We ran MACE-MPA-0+D3(BJ) (machine-learned potential) on Zr2HfS6 (space group C2/m, #12) and found that its Hill-averaged shear modulus GH is 24.85 GPa, its E_Hill is 63.64 GPa and its polycrystalline Poisson's ratio ν (Hill average) is 0.280.
When In2AsSb (space group Pmm2, #25) is calculated with PET-OMAD-S (machine-learned potential), the Hill-averaged shear modulus GH is 20.55 GPa, the E_Hill is 53.64 GPa, the polycrystalline Poisson's ratio ν (Hill average) is 0.305, the empirically estimated Vickers hardness is 3.103 GPa, the polycrystalline longitudinal sound velocity is 3.601 km s⁻¹ and the isotropic aggregate VS is 1.906 km s⁻¹.
We ran Stillinger-Weber (force field) on Hg6SSe5 (space group P3m1, #156) and found that its Hill-averaged shear modulus GH is 19.61 GPa, its E_Hill is 52.49 GPa, its C11 is 81.94 GPa, its C12 is 42.46 GPa, its C13 is 38.26 GPa and its C33 is 85.63 GPa.
We ran MACE-MPA-0 (machine-learned potential) on Ga8PdNi3 (space group Pm-3m, #221) and found that its Hill-averaged shear modulus GH is 26.95 GPa, its E_Hill is 73.53 GPa, its C11 is 112.7 GPa, its C12 is 79.11 GPa, its C44 is 36.98 GPa and its polycrystalline Poisson's ratio ν (Hill average) is 0.364.
We ran MACE-MPA-0 (machine-learned potential) on Ni5V (space group P4/mmm, #123) and found that its Hill-averaged shear modulus GH is 78.59 GPa, its E_Hill is 208.4 GPa, its C11 is 328.5 GPa, its C12 is 94.40 GPa, its C13 is 168.1 GPa and its C33 is 280.3 GPa.
When InSc2Mg (space group Pmmm, #47) is calculated with MACE-MPA-0 (machine-learned potential), the Hill-averaged shear modulus GH is 24.58 GPa, the E_Hill is 63.88 GPa, the polycrystalline Poisson's ratio ν (Hill average) is 0.299, the polycrystalline longitudinal sound velocity is 4.553 km s⁻¹, the isotropic aggregate VS is 2.436 km s⁻¹ and the Debye characteristic temperature from elastic data is 285.0 K.
We ran PET-MAD-S 1.6 (machine-learned potential) on ScRbTeSe (space group P1, #1) and found that its Hill-averaged shear modulus GH is 23.10 GPa, its E_Hill is 57.16 GPa, its maximum zone-centre vibrational frequency of the computational cell is 265.3 cm^-1, its mixing energy relative to RbScTe2 and RbScSe2 in the R-3m structure is 14.07 meV/atom, its polycrystalline Poisson's ratio ν (Hill average) is 0.237 and its polycrystalline longitudinal sound velocity is 3.848 km s⁻¹.
When AgYLaSr (space group P4mm, #99) is calculated with PET-OMat-S (machine-learned potential), the Hill-averaged shear modulus GH is 12.70 GPa, the E_Hill is 32.58 GPa, the C11 is 43.58 GPa, the C12 is 9.96 GPa, the C13 is 21.84 GPa and the C33 is 30.97 GPa.
We ran MACE-MPA-0 (machine-learned potential) on InAu2 (space group I4/mmm, #139) and found that its Hill-averaged shear modulus GH is 16.01 GPa, its E_Hill is 45.39 GPa, its C11 is 92.93 GPa, its C12 is 76.21 GPa, its C13 is 85.62 GPa and its C33 is 207.9 GPa.
We ran PET-MAD-S 1.6 (machine-learned potential) on MoZr2HfN4 (space group P-6m2, #187) and found that its Hill-averaged shear modulus GH is 155.4 GPa, its E_Hill is 381.7 GPa, its C11 is 450.1 GPa, its C12 is 131.1 GPa, its C13 is 113.9 GPa and its C33 is 487.9 GPa.
When Bi2AgBa2Li (space group P-6m2, #187) is calculated with PBEsol, the Hill-averaged shear modulus GH is 23.82 GPa, the E_Hill is 58.16 GPa, the C11 is 79.76 GPa, the C12 is 23.45 GPa, the C13 is 20.34 GPa and the C33 is 41.20 GPa.
When BaSi4O9 (space group C2, #5) is calculated with PBEsol, the Hill-averaged shear modulus GH is 56.09 GPa, the E_Hill is 149.6 GPa, the polycrystalline Poisson's ratio ν (Hill average) is 0.334, the polycrystalline longitudinal sound velocity is 7.392 km s⁻¹ and the isotropic aggregate VS is 3.692 km s⁻¹.
When thortveitite-type scandium disilicate is calculated with PBEsol, the Hill-averaged shear modulus GH is 72.49 GPa, the E_Hill is 190.0 GPa, the polycrystalline Poisson's ratio ν (Hill average) is 0.311, the polycrystalline longitudinal sound velocity is 8.828 km s⁻¹, the isotropic aggregate VS is 4.626 km s⁻¹ and the Debye characteristic temperature from elastic data is 682.5 K. In experiments on Sc2Si2O7 (C2/m), the Young's modulus is 229 GPa (beta (type C), ceramic, 300 K, nanoindentation).
We ran PBEsol on Bi2CaS2O2 (space group Cm, #8) and found that its Hill-averaged shear modulus GH is 12.85 GPa, its E_Hill is 32.97 GPa, its maximum zone-centre vibrational frequency of the computational cell is 426.7 cm^-1, its polycrystalline Poisson's ratio ν (Hill average) is 0.283, its polycrystalline longitudinal sound velocity is 2.710 km s⁻¹ and its isotropic aggregate VS is 1.492 km s⁻¹.
When Tl2PbI4 (space group C2/m) is calculated with MACE-MPA-0 (machine-learned potential), the Hill-averaged shear modulus GH is 4.77 GPa, the E_Hill is 12.21 GPa, the polycrystalline Poisson's ratio ν (Hill average) is 0.280, the polycrystalline longitudinal sound velocity is 1.638 km s⁻¹, the isotropic aggregate VS is 0.905 km s⁻¹ and the Debye characteristic temperature from elastic data is 83.94 K.
When VTiN (space group P4/nmm, #129) is calculated with MACE-MPA-0 (machine-learned potential), the Hill-averaged shear modulus GH is 118.8 GPa, the E_Hill is 300.4 GPa, the C11 is 374.4 GPa, the C12 is 126.8 GPa, the C13 is 124.1 GPa and the C33 is 415.1 GPa.